DFT results

MACE-MPA-0 (machine-learned potential) gives Cd5ZnS3Se3 (P3m1) a lowest optical phonon at the zone centre (negative if imaginary) of 22.08 cm⁻¹.
Stillinger-Weber (force field) predicts that HgZnSe2 (P3m1) has a lowest optical phonon at the zone centre (negative if imaginary) of 14.83 cm⁻¹.
PBEsol predicts that C15 TaV2 (Fd-3m) (+1% uniaxial strain along [001]) has a lowest optical phonon at the zone centre (negative if imaginary) of 153.3 cm⁻¹.
PET-OMat-S (machine-learned potential) predicts that Ge3C (R3m) has a lowest optical phonon at the zone centre (negative if imaginary) of 86.73 cm⁻¹.
PET-OMAD-S (machine-learned potential) predicts that CuSe (P63mc) has a lowest optical phonon at the zone centre (negative if imaginary) of 57.69 cm⁻¹.
PBE gives PtNa₂O₂ (Immm) (ε_biax = -1.2% in the (001) plane) a lowest optical phonon at the zone centre (negative if imaginary) of 118.6 cm⁻¹.
PET-OMat-S (machine-learned potential) gives cubic BaSnO3 (Pm-3m) (+1.5% uniaxial strain along [110]) a lowest optical phonon at the zone centre (negative if imaginary) of 108.5 cm⁻¹.
PET-OMat-S (machine-learned potential) gives Ta2W2GeSi7 (Imm2) a lowest optical phonon at the zone centre (negative if imaginary) of 126.8 cm⁻¹.
r2SCAN gives indium monoarsenide (P6₃/mmc) a lowest optical phonon at the zone centre (negative if imaginary) of 69.30 cm⁻¹.
SevenNet-0 (machine-learned potential) predicts that Nb₄BCP₂ (P-3m1) has a lowest optical phonon at the zone centre (negative if imaginary) of 86.97 cm⁻¹.
PBEsol predicts that Ga2BiAlO6 (Cm) has a lowest optical phonon at the zone centre (negative if imaginary) of 67.48 cm⁻¹.
SevenNet-l3i5 (machine-learned potential) gives ZrSiC₂ (P4/mmm) (remark: doubtful: it relaxed to a cell whose proportions differ from the given one's by over 8%) a lowest optical phonon at the zone centre (negative if imaginary) of -368.5 cm⁻¹.
GFN1-xTB (tight binding) gives PbGe₂Si₅ (R3m) a lowest optical phonon at the zone centre (negative if imaginary) of 30.82 cm⁻¹.
PET-MAD-S 1.6 (machine-learned potential) gives rocksalt tin monophosphide (+3% uniaxial strain parallel to [001]) a lowest optical phonon at the zone centre (negative if imaginary) of -131.5 cm⁻¹.
PET-OMat-S (machine-learned potential) gives GeSi₂O₆ (C2) (+1% uniaxial strain parallel to [100]) a lowest optical phonon at the zone centre (negative if imaginary) of 113.9 cm⁻¹.
SevenNet-0 (machine-learned potential) predicts that Ti₂Cr₂C₃Si (P3m1) has a lowest optical phonon at the zone centre (negative if imaginary) of 19.67 cm⁻¹.
r2SCAN gives LaIrP (I41md) (-0.75% biaxial strain in the (110) plane) a lowest optical phonon at the zone centre (negative if imaginary) of 80.97 cm⁻¹.
PBE predicts that YAg2 (I4/mmm) (+1.5% shear strain between [110] and [001]) has a lowest optical phonon at the zone centre (negative if imaginary) of 98.76 cm⁻¹.
SevenNet-l3i5 (machine-learned potential) gives aluminum orthovanadate (P6₃mc) a lowest optical phonon at the zone centre (negative if imaginary) of -34.51 cm⁻¹.
PBEsol gives Al2AsSb (P3m1) a lowest optical phonon at the zone centre (negative if imaginary) of 51.95 cm⁻¹.
SevenNet-0+D3(BJ) (machine-learned potential) predicts that AlGaAsSb (Pmm2) (ε_biax = -2% in the (001) plane) has a lowest optical phonon at the zone centre (negative if imaginary) of 74.96 cm⁻¹.
PET-OMat-S (machine-learned potential) predicts that MoW (Cmmm) (ε_biax = -3% in the (001) plane) has a lowest optical phonon at the zone centre (negative if imaginary) of 138.3 cm⁻¹.
SevenNet-0+D3(BJ) (machine-learned potential) gives Bi2GaAlO6 (P-6m2) a lowest optical phonon at the zone centre (negative if imaginary) of 57.59 cm⁻¹.
SevenNet-0 (machine-learned potential) predicts that SnCO₄ (C2) has a lowest optical phonon at the zone centre (negative if imaginary) of 21.67 cm⁻¹.
LDA gives TiZr2Se6 (R-3) a lowest optical phonon at the zone centre (negative if imaginary) of 71.24 cm⁻¹.
PBEsol predicts that α-cristobalite germanium oxide (+1% [110] uniaxial strain, lateral dimensions fixed) has a lowest optical phonon at the zone centre (negative if imaginary) of 67.77 cm⁻¹, a mean electronic relative permittivity of 2.941 and a long-wavelength refractive index (mean over directions) of 1.715. When unstrained GeO2 (P42/mnm) is measured, the electronic permittivity is 4.1 (in the basal plane). When unstrained GeO2 (phase not stated) is measured, the refractive index is 2.016 (at 589 nm, cation coordination 6, mean if anisotropic).
MACE-MPA-0 (machine-learned potential) gives PdGeAs (F-43m) a lowest optical phonon at the zone centre (negative if imaginary) of 121.8 cm⁻¹.
MACE-MPA-0 (machine-learned potential) predicts that LiNbO3-type magnesium metasilicate (-0.8% uniaxial strain parallel to [1-100]) has a lowest optical phonon at the zone centre (negative if imaginary) of 263.0 cm⁻¹.
PBE predicts that PbInNa₂ (F-43m) (remark: doubtful) has a lowest optical phonon at the zone centre (negative if imaginary) of -70.79 cm⁻¹.
MACE-MPA-0 (machine-learned potential) predicts that Ga2Al2AsSb3 (Pm) has a lowest optical phonon at the zone centre (negative if imaginary) of 49.71 cm⁻¹.
PBEsol predicts that scandium orthoaluminate (R3c) (+3% (0001) biaxial strain, out-of-plane dimension fixed) has a lowest optical phonon at the zone centre (negative if imaginary) of 218.3 cm⁻¹, a mean electronic relative permittivity of 4.301, a long-wavelength refractive index (mean over directions) of 2.074 and a birefringence (extraordinary less ordinary index) of -0.074.
Stillinger-Weber (force field) predicts that a 2D slab of molybdenum(IV) selenide (under an in-plane biaxial strain of +2%) has a lowest optical phonon at the zone centre (negative if imaginary) of 166.5 cm⁻¹.